Calculated properties

| Formula | Symmetry | Case | Method | Remark | Result | observed |
|---|---|---|---|---|---|---|
| Ba₁₆Hf₃Ti₁₂SiO₄₈ | I4mm, tetragonal | - | HSEsol | - | heat of formation -3.35 eV per atom | - |
| Y₃MgZn₄ | P4/mmm, tetragonal | (110) surface | r2SCAN meta-GGA | - | H₂O adsorption energy ΔE_ads in the molecular state from r2SCAN -0.95 eV | - |
| Pd₅Bi₂ | C2/m, monoclinic | - | r2SCAN meta-GGA | - | mass density 12.48 g/cm^3; decomposition energy ΔE_d (compound minus competing phases) -8 meV per atom; E_coh 3.84 eV per atom; DOS at E_F 0.40 per eV per atom | - |
| KTl(CN)4 | I41/a | (110) surface | r2SCAN+rVV10 | - | γ_surf 0.19 J m-2 | - |
| HfNi₄As₂ | P4₂/mnm, tetragonal | - | r2SCAN meta-GGA | the magnetic order is undecided | maximum magnetic moment on an individual atom 0.09 μ_B; net magnetization 0.05 T; abs(P(E_F)) 4 %; E(lowest non-FM order) − E(FM) 0.0 meV per magnetic atom | - |
| MnSb₂O₆ | P321, trigonal | - | HSE06 hybrid DFT | - | computed E_g 2.28 eV | MnSb2O6 (P321): band gap 1.78 eV (nanostructure, photoacoustic spectroscopy) |
| Cs3AcF6 | P21/c | (10-1) surface | r2SCAN meta-GGA | perhaps lowered by a distortion | γ_surf 0.23 J m-2 | - |
| Mg₂CdZn₂S₅ | I4̄m2, tetragonal | - | r2SCAN meta-GGA | - | ion-clamped dielectric constant (r²SCAN) 4.70 | - |
| NiAs-type CrSb | P6₃/mmc, hexagonal | (101̄0) surface | r2SCAN meta-GGA | - | workfunction 4.97 eV | - |
| NbAl3 | Pm-3m | - | r2SCAN meta-GGA | - | K_0 134 GPa | - |
| Cu₂Ga₂Se₃S | C2, monoclinic | - | HSE06 hybrid DFT | - | computed min. direct gap 1.55 eV; computed E_g^SOC 1.51 eV; mass density 5.22 g/cm^3; decomposition energy ΔE_d (compound minus competing phases) 5 meV per atom | CuGaS0.5Se1.5 (alloy, I-42d): band gap 1.87 eV (experimental value quoted from Samanta) |
| Cd₈Zn₈OSe₇S₈ | P1, triclinic | - | r2SCAN meta-GGA | - | average volume per atom 23.0 A^3/atom | - |
| MgCN2 | I-42d | - | r2SCAN+rVV10 | - | self-trapping energy E_ST of a hole 0.596 eV; self-trapped hole level depth 1.54 eV | - |
| Tc₃Co | P6₃/mmc, hexagonal | (202̄1) surface | r2SCAN meta-GGA | - | workfunction 4.88 eV | - |
| SrZrSe₃ | Pnma, orthorhombic | - | HSE06 hybrid DFT | - | p-type Fermi surface complexity factor calculated with the HSE06 hybrid functional 1.1; smallest eigenvalue of the HSE06 hole effective mass tensor 0.26 m_e; largest eigenvalue of the HSE06 hole effective mass tensor 1.08 m_e; HSE06 minimum direct VB1–VB2 splitting near the VBM 0.14 eV; assured p-type complexity factor at the HSE06 level 1.1; assured m*_DOS,h (HSE06) 0.43 m_e | - |
| Mg₃CdTe₄ | P4̄m2, tetragonal | (001) surface | r2SCAN+rVV10 | may be polar | γ_surf 1.36 J m-2 | - |
| CsBiCdTe₃ | Cmcm, orthorhombic | (100) surface | band alignment in G0W0 (on r2SCAN's bands) | a learned potential puts a cut that couldn't be used 0.05 J/m² lower | E_vac − E_VBM at the G0W0 level 5.63 eV; E_vac − E_CBM (G_0W_0) 4.11 eV | - |
| CuHg₂Te₃ | Imm2, orthorhombic | (011) surface | r2SCAN meta-GGA | - | γ_surf 0.23 J m-2 | - |
| Zr₃CuN | Cmcm, orthorhombic | (011) surface | r2SCAN meta-GGA | - | workfunction 3.51 eV | - |
| K₂WO₄ | C2/m, monoclinic | - | HSE06 hybrid DFT | - | computed min. direct gap 6.40 eV; computed E_g^SOC 6.20 eV | - |
| Li₂BaBi₂ | I4/mmm, tetragonal | - | r2SCAN+rVV10 | - | average volume per atom 28.6 A^3/atom | - |
| PbIn₃₁N₃₂ | Pm3̄m, cubic | - | r2SCANh | - | mass density 8.68 g/cm^3; decomposition energy ΔE_d (compound minus competing phases) 211 meV per atom | - |
| BaSiN₂ | Cmce, orthorhombic | - | a fit to the RPA's screening (on r2SCAN's bands) | - | inverse screening length μ 1.37 Å⁻¹ | - |
| wurtzite GaN | P63mc | (10-10) surface, against: CdTe | band alignment (HSE06, as a correction to r2SCAN+rVV10) | - | ΔE_c relative to CdTe (HSE06) 0.99 eV; HSE06 VBO for holes coming from CdTe 0.65 eV; HSE06 limiting barrier height for carriers from CdTe 0.65 eV | - |
| Zr₃BiO | Cmcm, orthorhombic | - | r2SCAN meta-GGA | - | magnetic moment 0.00 μB/atom | - |
| Ag₇Cd₄InGe₄S₁₆ | P1, triclinic | - | r2SCANh | - | magnetic moment 0.00 μB/atom | - |
| Cd₇ZnTe₈ | F4̄3m, cubic | iron interstitial defect (Feᵢ) | the study of a defect (r2SCAN+rVV10, against HSE06's band edges) | - | defect formation energy (DFE) with E_F at the center of the band gap, under defect-favoring growth conditions 2.04 eV; formation energy of the interstitial with the Fermi level at midgap, referenced to the pure element 2.04 eV | - |
| Hg₁₅Cd₁₆OsO₁₆Se₁₆ | P1, triclinic | - | r2SCAN meta-GGA | the magnetic order is undecided | magnetic moment 0.01 μB/atom | - |
| monazite-type LaAsO₄ | - | (010) surface | r2SCAN meta-GGA | on (010), next to La and O | activation barrier E_a for H₂(ads) dissociation calculated with the r2SCAN functional 1.98 eV; energy barrier for dissociating gaseous H₂ on the surface (r²SCAN) 1.872 eV; energy of the H₂ dissociation transition state with the r2SCAN functional 1.87 eV | - |
| TlCl₂ | I4₁/a, tetragonal | - | r2SCAN+rVV10 | - | modulus of rigidity 5 GPa; modulus of elasticity in tension 14 GPa | - |
| α-Al2O3 | R-3c | start: r²SCAN | G₀W₀@r2SCAN | - | minimum direct gap from r²SCAN-based G₀W₀ 9.64 eV; energy difference between the lowest direct and fundamental quasiparticle gaps (G₀W₀, r²SCAN starting point) 0.00 eV | band gap 8.86 eV (sapphire, perpendicular orientation) |
| Lu24Cu7TiO48 | P1 | - | r2SCAN+U | the magnetic order is undecided | magnetic moment 0.01 μB/atom | - |